1. In4AlSb3P2 (Cm), +1% biaxial strain in the (001) plane: PBEsol lowest optical phonon frequency at Γ (imaginary shown as negative) 38.42 cm-1
2. MoNiAu₂ intermetallic (P4mm): HSE06 N(E) within ~0.2 eV of E_F 0.574 states/eV per atom, Fermi velocity averaged over the Fermi surface 4.819 10⁵ m/s
3. ordered W₀.₇₅Mo₀.₂₅C (Amm2): PET-MAD-S 1.6 (machine-learned potential) G_H 221.5 GPa, VRH Young's modulus 539.2 GPa, Poisson's ratio (Voigt–Reuss–Hill average) 0.217, polycrystalline longitudinal elastic wave velocity v_l 6.678 km/s, polycrystalline shear wave velocity 4.014 km/s, Debye temperature from elastic constants 603.6 K
4. Cd3Zn2STe4 (R3m): PET-OMAD-S+D3(BJ) (machine-learned potential) lowest optical phonon frequency at Γ (imaginary shown as negative) 20.41 cm-1, average κ_L at 300 K 2.340 W/(m K), basal-plane (⊥ c) lattice thermal conductivity at T = 300 K 2.729 W/(m K), κ_L,c(300 K) 1.560 W/(m K), direction-averaged lattice contribution to the thermal conductivity at 300 K with every element isotopically pure 2.374 W/(m K)
5. potassium aluminum selenide (KAlSe₂) (I-42d): MS-PBEl volume per atom 30.2 Å³/atom
6. magnesium silicide (Mg₂Si) (Fm-3m), +1.2% uniaxial strain along [001]: PBEsol (remark: doubtful: the gap is so narrow that the bands may be crossed or inverted) calculated E_gap 0.08 eV [measured: unstrained Mg2Si (cubic, Fm-3m): band gap = 0.77 eV]
7. Zr₄Ag intermetallic (I4/mmm): r2SCAN formation energy per atom -0.04 eV atom⁻¹
8. TiNbMoZn intermetallic (P4mm), -3% uniaxial strain along [001]: HSE06 (remark: without LO-TO splitting) highest-frequency Γ mode without LO–TO splitting 301 cm-1
9. scandium tantalum oxide (ScTaO₄) (Pnc2): PBEsol lowest optical phonon frequency at Γ (imaginary shown as negative) 132.9 cm-1, orientationally averaged electronic relative permittivity ε_r,∞ 5.205, static refractive index n(0) averaged over directions 2.281
10. sphalerite ZnSe, +3.6% shear strain between [110] and [001]: PBEsol calculated E_gap 1.13 eV [measured: unstrained ZnSe (sphalerite, F-43m): band gap = 2.58 eV (at Γ)]
11. gold bismuth sulfide (AuBiS₂) (R-3m): PBEsol reciprocal of the direction-averaged inverse hole effective mass 0.552 m_0, G_H 8.91 GPa, VRH Young's modulus 25.28 GPa, c11 53.52 GPa, c12 33.02 GPa
12. Cs4BaSr3Bi4 (I-42m), -0.8% biaxial strain in the (001) plane: PET-OMat-S (machine-learned potential) lowest optical phonon frequency at Γ (imaginary shown as negative) 25.60 cm-1
13. CuSi2P3 (Imm2): r2SCAN (remark: without LO-TO splitting) highest-frequency Γ mode without LO–TO splitting 529 cm-1
14. gallium tantalum oxide (GaTaO₄) (Cmmm): WC electron effective mass m* 0.59 m_0
15. BaSrTeBr₂ (P2/m): PBEsol+D3 formation energy per atom -2.32 eV atom⁻¹
16. GeS₂ (Fdd2): r2SCAN (remark: doubtful: two programs disagree under PBEsol) unit-cell parameter c 7.825 Å [measured: a = 11.66, b = 22.34, c = 6.86 Å (diffraction, on the paper's own axes)]